DFT results

At the LDA level, MoTiSe₃Te [P2₁/m] (-1% uniaxial strain along [100]) shows a mean density of states in a window of roughly ±0.4 eV centred on EF of 0.352 states/eV per atom, a strain energy per atom of 0.849 meV/atom and a uniaxial normal stress (compression negative) of -1.391 GPa.
According to PBE, Ba2LaCu2InO7 [Pmm2] (remark: doubtful) has a mean density of states in a window of roughly ±0.4 eV centred on EF of 0.172 states/eV per atom.
According to r2SCAN, TaSi₂C₃ [P3m1] (-2.4% biaxial strain in the (0001) plane) has a mean density of states in a window of roughly ±0.4 eV centred on EF of 0.201 states/eV per atom, a strain energy per atom of 21.09 meV/atom and a mean in-plane stress (negative in compression) of -12.46 GPa.
At the PBE level, CaTi₂O₄ [Cmcm] (+1.6% uniaxial strain along [010]) shows a mean density of states in a window of roughly ±0.4 eV centred on EF of 0.420 states/eV per atom, a strain energy per atom of 1.802 meV/atom and a uniaxial normal stress (compression negative) of 3.452 GPa.
At the PBEsol level, W₃VO₈ [C2/m] shows a mean density of states in a window of roughly ±0.4 eV centred on EF of 0.437 states/eV per atom.
According to GFN1-xTB (tight binding), Chevrel-phase NaMo₆Se₈ (at 4 GPa) has a mean density of states in a window of roughly ±0.4 eV centred on EF of 0.786 states/eV per atom.
According to r2SCAN, MnCoPt₂ [Pmmm] has a mean density of states in a window of roughly ±0.4 eV centred on EF of 0.746 states/eV per atom and a maximum site-projected spin moment of 3.947 μ_B.
According to PBEsol, Hf₂Ta₃Nb₂C₇ [I4mm] (+2% biaxial strain in the (001) plane) has a mean density of states in a window of roughly ±0.4 eV centred on EF of 0.314 states/eV per atom, a strain energy per atom of 20.14 meV/atom and a mean in-plane stress (negative in compression) of 13.59 GPa.
According to LAK, Hf4CN [P2/c] has a mean density of states in a window of roughly ±0.4 eV centred on EF of 0.371 states/eV per atom.
According to r2SCAN, Hf3W3C5 [Cm] (+0.5% biaxial strain in the (001) plane) has a mean density of states in a window of roughly ±0.4 eV centred on EF of 0.349 states/eV per atom, a strain energy per atom of 0.877 meV/atom and a mean in-plane stress (negative in compression) of 2.389 GPa.
At the r2SCAN level, TiTaWCo₉ [P3m1] (+2.4% uniaxial strain along [0001]) shows a mean density of states in a window of roughly ±0.4 eV centred on EF of 0.854 states/eV per atom, a strain energy per atom of 8.965 meV/atom and a uniaxial normal stress (compression negative) of 10.64 GPa.
According to r2SCAN, Ba₂FeNbO₆ [P4/mmm] (no spin) (remark: doubtful) has a mean density of states in a window of roughly ±0.4 eV centred on EF of 0.416 states/eV per atom.
In the lab, AuMnSb (F-43m) shows an ordered moment of 4.2 μB (for Mn). At the WC level, AuMnSb [I4̄m2] shows a mean density of states in a window of roughly ±0.4 eV centred on EF of 0.278 states/eV per atom and a maximum site-projected spin moment of 4.164 μ_B.
At the PBEsol level, Ta₃Si₄C₅Ge₂ [Cm] shows a mean density of states in a window of roughly ±0.4 eV centred on EF of 0.258 states/eV per atom.
According to PBE, ordered CoNiSi₀.₅Ge₀.₅ [Pm] (+0.75% uniaxial strain along [001]) has a mean density of states in a window of roughly ±0.4 eV centred on EF of 0.788 states/eV per atom, a strain energy per atom of 0.412 meV/atom and a uniaxial normal stress (compression negative) of 1.443 GPa.
At the LDA level, Hf₂ZrNb₃N₆ [P3m1] (-1% biaxial strain in the (0001) plane) shows a mean density of states in a window of roughly ±0.4 eV centred on EF of 0.375 states/eV per atom, a strain energy per atom of 3.266 meV/atom and a mean in-plane stress (negative in compression) of -4.348 GPa.
According to PBE, MnPt6Ni5 [P4/mmm] (-1% biaxial strain in the (001) plane) has a mean density of states in a window of roughly ±0.4 eV centred on EF of 1.374 states/eV per atom, a spin polarisation near the Fermi level of -34.40 %, a maximum site-projected spin moment of 3.610 μ_B and a mean in-plane stress (negative in compression) of -2.293 GPa.
At the r2SCAN level, ZrTaCu₂ [P4mm] shows a mean density of states in a window of roughly ±0.4 eV centred on EF of 0.828 states/eV per atom.
According to LDA, Ti2TaW3Al10 [P4mm] has a mean density of states in a window of roughly ±0.4 eV centred on EF of 0.509 states/eV per atom.
At the PBEsol level, WRu₃O₈ [P2/m] (+4.5% biaxial strain in the (001) plane) (remark: doubtful: the average over energy may be far from the value at the Fermi level itself, and can even change the other way) shows a mean density of states in a window of roughly ±0.4 eV centred on EF of 0.634 states/eV per atom.
At the r2SCAN level, Sn₂Si₄C₅Ge [Pm] (+2.4% uniaxial strain along [100]) shows a mean density of states in a window of roughly ±0.4 eV centred on EF of 0.087 states/eV per atom, a strain energy per atom of 4.777 meV/atom and a uniaxial normal stress (compression negative) of 4.974 GPa.
At the PBEsol level, Mn₃Co₂Ni₇ [P2/m] (+1.6% biaxial strain in the (001) plane, other dimensions held) shows a mean density of states in a window of roughly ±0.4 eV centred on EF of 1.325 states/eV per atom, a spin polarisation near the Fermi level of 13.36 %, a maximum site-projected spin moment of 2.850 μ_B, a strain energy per atom of 8.224 meV/atom and a mean in-plane stress (negative in compression) of 7.024 GPa.
At the rev-vdW-DF2 level, ordered Sn₀.₂₅Ge₁.₇₅Pb [P3m1] shows a mean density of states in a window of roughly ±0.4 eV centred on EF of 0.258 states/eV per atom.
At the revTPSS level, ordered Zr₀.₅Ti₀.₅Ge₀.₅Si₀.₅S₄ [I4̄m2] (at 10 GPa) (remark: doubtful) shows a mean density of states in a window of roughly ±0.4 eV centred on EF of 0.333 states/eV per atom.